Computed values

Within r2SCAN meta-GGA, hexagonal Sr3WN3 [P63/m, hexagonal] is found to have an interband contribution to ε_2 at 0.5 eV of 6.1, an interband contribution to ε_2 at 0.75 eV of 4.5, an interband contribution to ε_2 at 1 eV of 4.4, an interband contribution to ε_2 at 1.25 eV of 3.6, an interband contribution to ε_2 at 1.5 eV of 1.9 and an interband contribution to ε_2 at 2 eV of 1.7.
Within r2SCAN+rVV10, orthorhombic Ba2Ag3Te4 [Cmce, orthorhombic] is found to have a barium electric field gradient (V_zz) of -2.75 ×10²¹ V/m², an EFG asymmetry parameter η at the Ba site of 0.15, an unsigned quadrupole coupling constant (QCC) of Ba of 15.7 MHz and a highest nuclear quadrupole resonance frequency of barium of 7.86 MHz.
monoclinic Ba2YAg5Se6 [C2/m, monoclinic] was studied in r2SCAN+rVV10, where its energy spacing of the two uppermost valence bands equals 0.25 eV.
orthorhombic La7AgMn8O23 [Amm2, orthorhombic] was studied in HSE06 hybrid DFT, where its computed energy gap for one spin direction equals 4.04 eV.
rhombohedral TlMg(SO4)2 [R-3, rhombohedral] was studied in r2SCAN meta-GGA, where its sulfur electric field gradient (V_zz) equals 0.86 ×10²¹ V/m², its EFG asymmetry parameter η at the S site equals 0.30, its unsigned quadrupole coupling constant (QCC) of S equals 1.45 MHz and its highest nuclear quadrupole resonance frequency of sulfur equals 0.733 MHz.
Within r2SCAN meta-GGA, Hf6CrSn2 [P-62m] (remark: metallic, and in good metals electrons carry most of the heat) is found to have a B/G ratio of 3.19, a longitudinal wave velocity of 3.67 km/s, a S-wave velocity V_S of 1.72 km/s, an average sound velocity of 1.94 km/s, a Debye temperature (Θ_D) of 209 K and a minimum lattice thermal conductivity κ_min of 0.52 W/mK.
tetragonal Ca4GeP [P4/mmm, tetragonal] was studied in r2SCAN meta-GGA, where its mean atoms-in-molecules (AIM) charge on Ca equals 1.32 e, its mean atoms-in-molecules (AIM) charge on Ge equals -2.85 e and its mean atoms-in-molecules (AIM) charge on P equals -2.41 e.
monoclinic La8CoRuIr2 [P2/m, monoclinic] was studied in r2SCAN meta-GGA, where its electronic density of states at the Fermi level N(E_F) equals 0.73 per eV per atom.
Within r2SCAN meta-GGA, hexagonal RhAl3 [P63/mmc, hexagonal] is found to have a Rh–Al nearest-neighbor distance of 2.46 Å.
hexagonal KPbAs [P63mc, hexagonal] was studied in r2SCAN+rVV10, where its potassium electric field gradient (V_zz) equals -0.42 ×10²¹ V/m², its EFG asymmetry parameter η at the K site equals 0.00, its unsigned quadrupole coupling constant (QCC) of K equals 0.619 MHz, its highest nuclear quadrupole resonance frequency of potassium equals 0.309 MHz, its lead electric field gradient (V_zz) equals -25.3 ×10²¹ V/m² and its EFG asymmetry parameter η at the Pb site equals 0.00.
Within r2SCAN meta-GGA, Au6GaAl [I4/mmm] is found to have an intensity reflection coefficient at 450 nm of 50 %, an intensity reflection coefficient at 550 nm of 63 %, an intensity reflection coefficient at 633 nm of 73 % and an intensity reflection coefficient at 650 nm of 74 %.
LaY2Cu6 [P6/mmm] was studied in r2SCAN meta-GGA, where its copper electric field gradient (V_zz) equals 5.86 ×10²¹ V/m², its EFG asymmetry parameter η at the Cu site equals 0.41, its unsigned quadrupole coupling constant (QCC) of Cu equals 31.2 MHz and its highest nuclear quadrupole resonance frequency of copper equals 16.0 MHz.
Within r2SCAN meta-GGA, MgRuF6 [P-31c] is found to have an unsigned quadrupole coupling constant (QCC) of Ru of 279 MHz, a highest nuclear quadrupole resonance frequency of ruthenium of 83.8 MHz, a fluorine electric field gradient (V_zz) of 14.9 ×10²¹ V/m² and an EFG asymmetry parameter η at the F site of 0.22.
rock-salt sodium iodide was studied in GW (G₀W₀@r2SCAN), where its computed smallest direct gap equals 6.23 eV, its VBM quasiparticle weight Z equals 0.81, its spectral weight of the quasiparticle peak at the CBM equals 0.85, its computed band gap including spin-orbit coupling equals 5.89 eV and its computed spin-orbit-corrected direct band-gap energy equals 5.89 eV. As measured, it has a band gap of 5.8 eV and a band gap of 5.9 eV (at an uncertain temperature).
Zr4In5Al2 [P2/m] was studied in r2SCAN meta-GGA, where its average volume per atom equals 21.2 Å^3/atom.
Within r2SCAN meta-GGA, ScFeBC [P4/nmm] is found to have a computed electronic band gap of 0.00 eV.
Within r2SCAN meta-GGA, triclinic Ag2CuMgCl6 [P1, triclinic] is found to have a magnetization M of 0.00 μ_B/atom.
hexagonal ZrMn6Ge6 [P6/mmm, hexagonal] was studied in r2SCAN meta-GGA, where its per-atom electron population of the occupied Zr(4d) states equals 3.2, its Zr 4d-band center vs. E_F (occupied states) equals -2.69 eV, its per-atom electron population of the occupied Mn(3d) states equals 5.9, its Mn 3d-band center vs. E_F (occupied states) equals -2.27 eV, its per-atom electron population of the occupied Ge(4s) states equals 1.4 and its Ge 4s-band center vs. E_F (occupied states) equals -9.20 eV.
hexagonal Hf3Ir2CuAl3 [P-62m, hexagonal] was studied in r2SCAN meta-GGA, where its heat of formation equals -0.82 eV per atom.
hexagonal TlCu(CO3)(OH) [P63/m, hexagonal] was studied in r2SCAN+rVV10, where its CBM effective mass equals 31.00 m_e.
Within r2SCAN meta-GGA, tetragonal Ba2PdAg [P4/mmm, tetragonal] is found to have a bare conduction-electron plasma energy E_p of 3.98 eV, a lowest principal unscreened plasma frequency of 3.81 eV, an energy of the lowest plasmon mode of 1.13 eV, a width of the transparent region above the plasmon frequency of 0.00 eV, a solar absorptivity of the opaque material of 52 % and a light transmittance τ_v of a 10 nm layer of 27 %.
Within r2SCAN+U, monoclinic VP2O7 [C2/c, monoclinic] is found to have a ΔE_hull of 20 meV/atom and a crystal density of 3.09 g/cc.
hexagonal chromium mononitride [P63/mmc, hexagonal] was studied in r2SCAN meta-GGA, where its rigidity modulus equals 182 GPa, its tensile modulus equals 441 GPa, its Poisson's ratio ν equals 0.21, its crystal density equals 6.24 g/cc, its incompressibility K equals 251 GPa and its universal anisotropy factor A_U equals 0.23. Experimentally, CrN (B1-NaCl, Fm-3m) has a Young's modulus of 400 GPa. Experimentally, CrN (Fm-3m) has a Poisson's ratio of 0.22 (film). Experimentally, CrN (Pnma) has a bulk modulus of 262 GPa (powder, 295 K, synchrotron XRD in a diamond-anvil cell). Experimentally, CrN (fcc, Fm-3m) has a density of 6.14 g/cm³.
Within r2SCAN meta-GGA, monoclinic CoV2Se4 [C2/m, monoclinic] is found to have a magnetization M of 0.00 μ_B/atom.